DFT results

DFT (PBE) gives orthorhombic lithium metasilicate [Cmc2_1, No. 36] an atomic volume of 10.1 A^3/atom. Measurements on Li2SiO3 (Cmc21) find a volume of 9.83 Å³/atom (298 K, diffraction). DFT (PBE) predicts that SnSi2Ge3 [Imm2] (-2.4% biaxial strain in the (001) plane) has an atomic volume of 23.6 A^3/atom. PET-OMAD-S (machine-learned potential) predicts that orthorhombic ordered Sn0.75Ge0.25O2 [Cmmm, No. 65] (uniaxial [010] strain of +2%) has an atomic volume of 11.6 A^3/atom. PBE+D3(BJ) predicts that hexagonal AlB5N6 [P-6m2, No. 187] has an atomic volume of 10.2 A^3/atom. DFT (PBE) predicts that trigonal AgCuIn [P3m1, No. 156] has an atomic volume of 17.7 A^3/atom. PET-OMat-S (machine-learned potential) predicts that ErTa [P-6m2] has an atomic volume of 22.6 A^3/atom. LAK gives tetragonal MgLa2O4 [I4/mmm, No. 139] (biaxial ε∥ = +1.6%, (001) plane) an atomic volume of 14.1 A^3/atom. WC predicts that tetragonal iron [I4/mmm, No. 139] (biaxial ε∥ = +2.4%, (001) plane) has an atomic volume of 10.7 A^3/atom. When unstrained Fe (Im-3m) is measured, the volume is 11.64 Å³/atom (10 K, diffraction). r2SCAN meta-GGA predicts that AgIn [P2/m] has an atomic volume of 20.8 A^3/atom. DFT (PBEsol) predicts that In3AlPAs3 [Pm] has an atomic volume of 26.0 A^3/atom. RPBE gives rock-salt ZrN [Fm-3m] (+1% biaxial strain in the (001) plane) an atomic volume of 12.4 A^3/atom. Experiment gives unstrained ZrN (Fm-3m) a volume of 11.99 Å³/atom (diffraction). DFT-LDA gives tetragonal Na4AsBr [I4/mmm, No. 139] an atomic volume of 26.6 A^3/atom.